Simulation summary

Al2PSb (R3m), (11-20) surface, 18.5 Å film
functional: DFT-PBEsol
surface energy per unit area: 0.60 J/m^2

PtSn$_2$S$_3$Se$_3$ (Cm), 2D sheet, thickness 1 layer
functional: optB88-vdW
remark: doubtful
ionization energy: 5.93 eV

W2MoS3Se3 (Cm), sheet, 2 layers
functional: optB88-vdW
remark: doubtful
conduction band minimum below the vacuum level: 4.29 eV

In3TeSeS, two-dimensional crystal
functional: HSE06@PBE
calculated band gap E$_g$: 2.00 eV

Al$_{12}$Mo (Im$\bar{3}$), $\mathrm{H_{i}}^{0}$ defect, supercell size: 26 atoms, chemical potential limit: Mo-rich
functional: DFT-PBE
remark: doubtful: it includes the strain energy of another functional's geometry
E$_{form}$: 0.52 eV

HgSe, (110) surface slab, ≈9 Å thick, Se → Te substitution at the outermost Se sites
functional: WC
ionization energy: 4.80 eV

HfMoSe3Te (P3m1, trigonal)
functional: r2SCAN+rVV10
density of states within about 0.4 eV of the Fermi energy: 0.350 states/eV per atom

GeSiO$_4$ (0 0 1) (P2$_1$), t$_{film}$ = 21.1 Å
functional: DFT (r2SCAN)
conduction band minimum below the vacuum level: 4.86 eV

Al$_2$Ru$_3$Nb (Cmmm), $\mathrm{Ru_{Nb}}^{0}$ defect, 24 atoms/cell
functional: rev-vdW-DF2
density of states within about 0.4 eV of the Fermi energy: 0.570 states/eV per atom

ThCr2Si2-type Pd$_2$LaAs$_2$ (1 0 0), t$_{film}$ = 10.6 Å
functional: DFT-PBE
E$_{vac}$ − E$_F$: 3.76 eV

zincblende CdS (1 1 0) (F$\bar{4}$3m), t$_{film}$ = 10.5 Å
functional: MACE-MPA-0 (machine-learned potential)
surface energy per unit area: 0.33 J/m^2

Sn$_2$AuSb$_2$ (P$\bar{1}$), $\mathrm{Au_{i}}^{0}$ defect, 30 atoms/cell
functional: DFT-PBEsol
maximum host-atom displacement: 0.542 angstrom

4H-SnS2 (P63mc), sheet, 1 layer
functional: r2SCAN+D3(BJ)
ionization energy: 7.08 eV
observed: SnS2 (P-3m1): ionisation energy 6.54 eV

2H-InAs (11$\bar{2}$0), t$_{film}$ = 6.5 Å
functional: DFT-PBE
calculated band gap E$_g$: 1.07 eV
observed: InAs (wurtzite, P63mc): band gap 0.44 eV (nanostructure, 300 K, polarized photocurrent spectroscopy)

wurtzite BN (10$\bar{1}$0), t$_{film}$ = 8.9 Å
functional: DFT-PBE
ionization energy: 6.34 eV

BiSbTe$_3$ (P2/m), 2D sheet, thickness 1 layer
functional: PET-OMat-S+D3(BJ) (machine-learned potential)
heat of formation: -0.10 eV atom⁻¹

TiHfZr$_2$Pb$_4$O$_{12}$ (Amm2)
functional: DFT-PBEsol
calculated band gap E$_g$: 2.17 eV

AuCu3Sn4 (C2/m)
functional: PET-OMat-S (machine-learned potential)
VRH shear modulus G: 30.50 GPa
isotropic Young's modulus in the Voigt–Reuss–Hill (VRH) scheme: 80.71 GPa

K4AgAuSb2 (C2/m), neutral Au-on-Ag antisite, 32-atom cell
functional: HSE06@PBE
calculated electronic gap between occupied and empty levels: 1.515 eV

WNbS$_4$ (Cm)
functional: rev-vdW-DF2
calculated band gap E$_g$: 0.00 eV

Sn$_2$GeSe$_6$ (C2/m), 2D sheet, 2-layer stack
functional: PET-OMAD-S+D3(BJ) (machine-learned potential)
cleavage energy E$_{cl}$: 0.62 J/m^2

KCsGeF$_6$ (P3m1)
functional: PET-MAD-S 1.6+D3(BJ) (machine-learned potential)
remark: doubtful: the cell and its end members may not have kept one structure
K$_2$GeF$_6$–Cs$_2$GeF$_6$ mixing energy (P$\bar{3}$ endmembers as reference): 24.53 meV/atom

Sr2CaGa3Ge3H3 (R3)
functional: SevenNet-0+D3(BJ) (machine-learned potential)
polycrystalline transverse sound velocity: 1.803 km s⁻¹
θ$_D$ from the mean sound velocity: 230.0 K

Ga$_2$Cu$_2$Se$_3$S (I4/mmm)
functional: DFT (r2SCAN)
volume: 17.7 Å3/atom